First-principles data

Sn2PbSi (#156); DFT (PBE); density of states within about 0.2 eV of the Fermi level: 0.233 states/eV per atom; mean Fermi velocity: 4.207 10⁵ m/s
MgZnO2 (#31); DFT (PBEsol); calculated smallest direct gap: 1.774 eV [observed: MgZnO2 (alloy, P63mc): band gap 4.5 eV (film)]
Mn3Fe3Sn2 (#187), +1% biaxial strain in the (0001) plane; LAK; magnetic moment: 2.1 μB/atom
BaSrZr2O6 (#63), +1.6% biaxial strain in the (001) plane; r2SCAN meta-GGA; volume: 15 Å³/atom
CuAlTi2O6 (#146), -2.25% biaxial strain in the (0001) plane, other dimensions held; HSE06 hybrid DFT; calculated band gap: 2.2 eV
Ba2PbSnO6 (P4/mmm); MACE-MPA-0 (machine-learned potential); lowest optical phonon at the zone centre (negative if imaginary): -69.56 cm⁻¹
GeTe (Fm-3m), on the lattice of MnTe; DFT (PBE); Poisson's ratio (Hill average): 0.224 [observed: unstrained GeTe (rhombohedral, R3m): Poisson's ratio 0.25 (ceramic, 300 K, derived from ultrasonic sound velocities)]
Mo2GaC MAX phase (#194), -2.4% biaxial strain in the (0001) plane; DFT (PBEsol); density of states within about 0.2 eV of the Fermi level: 0.547 states/eV per atom; mean in-plane stress, positive in tension: -5.486 GPa
PdAuSn8 (C222); PET-OMAD-S (machine-learned potential) (remark: without LO-TO splitting); highest zone-center phonon: 157 cm-1
Ge4SSe2Te (#6), -1.5% uniaxial strain along [100]; r2SCAN+rVV10; volume: 24 Å³/atom
SnGe3 (R3m), -1% biaxial strain in the (11-20) plane; PBE+D3(BJ); density of states within about 0.2 eV of the Fermi level: 0.063 states/eV per atom; energy relative to the unstrained cell: 1.882 meV/atom; mean in-plane stress, positive in tension: -1.183 GPa
Sn8C7Ge (#156), +1.6% biaxial strain in the (0001) plane; DFT-LDA; calculated band gap: 0.0 eV
Mn3Co6Ga2Si (#139); DFT (PBEsol); volume: 11 Å³/atom
MgInAlO4 (#160), at 6 GPa; DFT (PBEsol); electron effective mass: 0.31 m_e
Ga2TeSe (#187), at 3 GPa; PET-OMat-S+D3(BJ) (machine-learned potential) (remark: without LO-TO splitting); highest zone-center phonon: 305 cm-1
RuRhCo (Imm2); r2SCAN meta-GGA; density of states within about 0.2 eV of the Fermi level: 1.188 states/eV per atom; mean Fermi velocity: 3.261 10⁵ m/s; spin polarisation near the Fermi level: -10.98 %; largest spin moment on one atom: 1.835 μB